Calculated properties

According to PBE, Sc3InGaN5 (space group I4mm) (-1% uniaxial strain along [001]) has a volume of 11.6 Å³ per atom.
According to PBE, rhombohedral ordered NiGe0.25Si0.75 (space group R3, No. 146) has a lattice constant a of 6.436 Å, a lattice constant c of 8.015 Å, a density of 6.787 g/cm³ and a mean distance to the nearest neighbour of 2.385 Å.
At the PBE level, trigonal TiMoN2 (space group P-3m1, No. 164) (in the HfMoN2 lattice) shows a density of states within about 0.2 eV of the Fermi level of 0.342 states/eV per atom.
At the r2SCAN level, CuAu-ordered GaP0.5As0.5 shows a computed band gap of 1.54 eV. When GaP0.5As0.5 (alloy, F-43m) is measured, the band gap is 2.0 eV (300 K).
At the PBEsol level, MoRu (space group P-6m2) (at 2.5 GPa) (remark: without LO-TO splitting) shows a highest zone-center phonon of 171 cm⁻¹.
According to HSE06, a sheet of CdBi2SnS6 has a computed band gap of 1.60 eV.
At the HSE06@PBE level, monoclinic Hf2SiN4 (space group Cc, No. 9) (in the Ge2SiN4 lattice) shows a computed band gap of 1.55 eV.
At the MACE-MPA-0 (machine-learned potential) level, tetragonal ordered Ta0.5Nb0.5Ir (space group P4/mmm, No. 123) (remark: without LO-TO splitting) shows a highest zone-center phonon of 195 cm⁻¹.
According to SevenNet-0 (machine-learned potential), orthorhombic barium monosilicide (space group Cmcm, No. 63) ((001)-plane biaxial strain: -1.5%) has an energy relative to the unstrained cell of 1.869 meV/atom and a mean in-plane stress, positive in tension of -0.610 GPa.
At the PBE level, monoclinic ordered Si2Ge0.5Sn0.5C (space group Cm, No. 8) shows a density of states within about 0.4 eV of the Fermi level of 0.226 states/eV per atom and an energy relative to the Pm order with 71% unlike pairs of 101.3 meV/atom.
According to PBEsol, monoclinic Na2H2SbI (space group Pm, No. 6) has a volume of 22.4 Å³ per atom.
According to HSE06, trigonal In5AlN6 (space group P31m, No. 157) has a computed band gap of 1.29 eV.
According to PBEsol, monoclinic ordered Zr0.5Ti0.5Si2 (space group C2/m, No. 12) ((010)-plane biaxial strain: -1%) has a volume of 14.9 Å³ per atom.
At the PBEsol level, FeCo5 (space group Cm) (+3.6% shear strain between [001] and [010]) shows a magnetic moment of 1.70 μB per atom.
At the PET-OMat-S+D3(BJ) (machine-learned potential) level, Mg3ZnTe4 (space group P-43m) (+2% biaxial strain in the (111) plane) shows an energy relative to the unstrained cell of 5.396 meV/atom and a mean in-plane stress, positive in tension of 1.332 GPa.
At the PBEsol level, Ti5Nb5Ge6 (space group Amm2) shows a lattice constant a of 5.262 Å, a lattice constant b of 13.12 Å, a lattice constant c of 7.612 Å, a density of 7.205 g/cm³, a mean distance to the nearest neighbour of 2.580 Å and a shortest distance from Ge to its first shell of neighbours of 2.552 Å.